When CaAg5Ga in I-4m2 is calculated with PET-OMAD-S (machine-learned potential), the frequency of the lowest Γ-point optical mode (negative values denote imaginary frequencies) is 44.27 cm^-1.
We ran PBEsol on hexagonal lithium zinc phosphide in P63mc and found that its me* is 0.21 m0.
We ran SOGGA on monoclinic TaNbAsP in Pc (ε_biax = +1.5% in the (010) plane) and found that its frequency of the lowest Γ-point optical mode (negative values denote imaginary frequencies) is 115.2 cm^-1.
We ran r2SCAN on tetragonal Zr2CuAs4 in P-4m2 and found that its ΔHf is -0.81 eV/atom.
When tetragonal HfZrZnIn in I4/mmm (at 15 gigapascals) is calculated with PBEsol, the volume per atom is 17.3 Å³ per atom.
When orthorhombic La2Cu2In in Immm is calculated with r2SCAN, the volume per atom is 23.9 Å³ per atom. In the lab, La2Cu2In (P4/mbm) shows a volume of 24.39 Å³/atom (diffraction).
We ran PBEsol on In2SeS in R3m and found that its ΔHf is -0.44 eV/atom.
We ran r2SCAN on rhombohedral RbCd4P2Sb in R-3m and found that its volume per atom is 27.5 Å³ per atom.